Crystal & Space group & System & Method & Remark & Result & measured \\
\hline
ZrNbN & P3m1 & on the lattice of ZrWN & LDA & - & density of states within about 0.2 eV of the Fermi level 0.434 states/eV per atom; mean Fermi velocity 3.487 10⁵ m/s & - \\
hexagonal close-packed Y & - & at 4 GPa & PBEsol & - & density of states within about 0.2 eV of the Fermi level 1.846 states/eV per atom; mean Fermi velocity 2.654 10⁵ m/s; shear modulus (Hill average) 27.32 GPa; Young's modulus (Hill average) 69.85 GPa; elastic constant C11 86.44 GPa; elastic constant C12 30.81 GPa & Y (P63/mmc) at ambient pressure: Young's modulus 64.1 GPa (275 K), C11 77.9 GPa, C12 28.5 GPa (single crystal, 300 K); Y (α, P63/mmc) at ambient pressure: shear modulus 25.5 GPa \\
SrZn$_{5}$ & P6/mmm & on the lattice of LaZn5 & PBEsol & - & density of states within about 0.2 eV of the Fermi level 0.384 states/eV per atom & - \\
L12 AuCu$_{3}$ & Pm$\bar{3}$m & at 8 GPa & SCAN & - & density of states within about 0.2 eV of the Fermi level 0.253 states/eV per atom & - \\
AgCu$_{2}$Al & P$\bar{6}$m2 & - & PBE & - & density of states within about 0.2 eV of the Fermi level 0.360 states/eV per atom; mean Fermi velocity 9.307 10⁵ m/s & - \\
C15 TaV2 & Fd-3m & - & WC & - & density of states within about 0.2 eV of the Fermi level 1.314 states/eV per atom & - \\
TiWRuC & P$\bar{6}$m2 & on the lattice of TiWAlC & LAK & - & density of states within about 0.2 eV of the Fermi level 0.513 states/eV per atom & - \\
fluorite-type PtSn2 & Fm-3m & -3% uniaxial strain along [111] & PBE & - & density of states within about 0.2 eV of the Fermi level 0.353 states/eV per atom; mean Fermi velocity 8.524 10⁵ m/s & - \\
LaTe & Fm$\bar{3}$m & on the lattice of InTe & PBEsol & - & density of states within about 0.2 eV of the Fermi level 0.600 states/eV per atom; mean Fermi velocity 7.200 10⁵ m/s; Drude plasma energy (mean over directions) 5.458 eV; resistivity times mean free path, ρλ (mean over directions) 12.67 10⁻¹⁶ Ω m² & - \\
rock-salt HfN & - & +1.2% biaxial strain in the (110) plane & PBE & - & density of states within about 0.2 eV of the Fermi level 0.315 states/eV per atom; mean Fermi velocity 10.45 10⁵ m/s; Drude plasma energy (mean over directions) 8.986 eV; resistivity times mean free path, ρλ (mean over directions) 6.737 10⁻¹⁶ Ω m²; energy relative to the unstrained cell 5.283 meV/atom; mean in-plane stress, positive in tension 5.916 GPa & HfN (Fm-3m): plasma energy 8.09 eV (film, 295 K, Drude-Lorentz fit to published optical spectra) \\
A15 V$_{3}$Sb & - & - & PBE & doubtful & density of states within about 0.2 eV of the Fermi level 0.599 states/eV per atom & - \\
RuO2 & P42/mnm & +1% uniaxial strain along [110] & PBEsol & - & density of states within about 0.2 eV of the Fermi level 0.582 states/eV per atom; Drude plasma energy (mean over directions) 3.693 eV; resistivity times mean free path, ρλ (mean over directions) 11.25 10⁻¹⁶ Ω m²; energy relative to the unstrained cell 1.454 meV/atom; uniaxial stress, positive in tension 4.367 GPa & unstrained RuO2 (P42/mnm): plasma energy 5.22 eV (Drude term of Drude-Lorentz fit, bulk) \\
TiMoGe & P3m1 & - & PW91 & - & density of states within about 0.2 eV of the Fermi level 0.680 states/eV per atom; mean Fermi velocity 2.802 10⁵ m/s & - \\
TiTaCu2 & Pmmm & - & WC & - & density of states within about 0.2 eV of the Fermi level 0.937 states/eV per atom; mean Fermi velocity 4.008 10⁵ m/s & - \\
CsCl-type SbIn & - & - & PBE & - & density of states within about 0.2 eV of the Fermi level 0.613 states/eV per atom; mean Fermi velocity 10.66 10⁵ m/s & - \\
hcp Zn & - & +1.2% uniaxial strain along [11-20] & r2SCAN & - & density of states within about 0.2 eV of the Fermi level 0.189 states/eV per atom; mean Fermi velocity 14.12 10⁵ m/s; Drude plasma energy (mean over directions) 9.174 eV; resistivity times mean free path, ρλ (mean over directions) 9.565 10⁻¹⁶ Ω m² & unstrained Zn (P63/mmc): plasma energy 10 eV \\